First-principles data

Formula & Space group & System & lab value & Method & Remark & Result \\
\hline
CdCSe3 & R-3c & - & - & HSE06@PBE & - & calculated band gap 0.95 eV \\
CaCN$_2$ & R$\bar{3}$m & ε_[0001] = +3%, uniaxial & - & HSE06@PBE & - & calculated smallest direct gap 5.537 eV \\
NbVC$_2$ & P$\bar{6}$m2 & - & - & PET-OMat-S (machine-learned potential) & - & elastic constant C44 122.1 GPa; Poisson's ratio (Hill average) 0.353 \\
TaP & P6$_3$/mmc & - & - & DFT (PBE) & - & energy of formation -0.86 eV per atom \\
Pb$_3$Mg$_8$Ge & Pm$\bar{3}$m & - & - & hybrid DFT (HSE06) & - & calculated band gap 0.18 eV \\
LiAg & Pm-3m & on the lattice of MgAg & - & PBE+D3(BJ) & doubtful & mean Fermi velocity 9.029 10⁵ m/s \\
ordered PbS$_{0.5}$Te$_{0.5}$ & R$\bar{3}$m & - & - & DFT (r2SCAN) & - & calculated smallest direct gap 0.797 eV \\
B2 SbIn & - & - & SbIn (F-43m): volume 34.12 Å³/atom (diffraction) & DFT (r2SCAN) & - & volume 26.9 Å³ per atom \\
MoTi & P2$_1$/m & - & - & PET-OMAD-S (machine-learned potential) & - & energy of formation -0.11 eV per atom \\
hcp Mg & P63/mmc & - & shear modulus 17 GPa (approximate engineering value), Young's modulus 44.8 GPa (298 K), C11 59.7 GPa (hcp, single crystal, 298 K), C12 25.94 GPa (hcp) & DFT (PBEsol) & - & density of states within about 0.2 eV of the Fermi level 0.425 states/eV per atom; mean Fermi velocity 9.393 10⁵ m/s; shear modulus (Hill average) 19.45 GPa; Young's modulus (Hill average) 49.85 GPa; elastic constant C11 62.50 GPa; elastic constant C12 27.09 GPa \\
3C-GaP & - & - & hole mass 0.5 m_e (298 K) & DFT (PBEsol) & - & hole mass (harmonic mean over directions) 0.207 m_e \\
Cd4Te3Se & P-43m & - & - & DFT (PBEsol) & - & bulk modulus 44 GPa \\
Ga$_2$ScYN$_4$ & P4mm & fixed YScIn$_2$N$_4$ cell & - & SCAN & - & hole mass (harmonic mean over directions) 0.301 m_e \\
Ni$_2$HfSi$_2$ & I4/mmm & - & - & DFT (PBEsol) & - & volume 13.2 Å³ per atom \\
Al$_2$InAs$_3$ & P3m1 & - & - & LAK & - & volume 25.6 Å³ per atom \\
HfSiTe & P4/nmm & - & - & DFT-LDA & - & density of states within about 0.2 eV of the Fermi level 0.167 states/eV per atom \\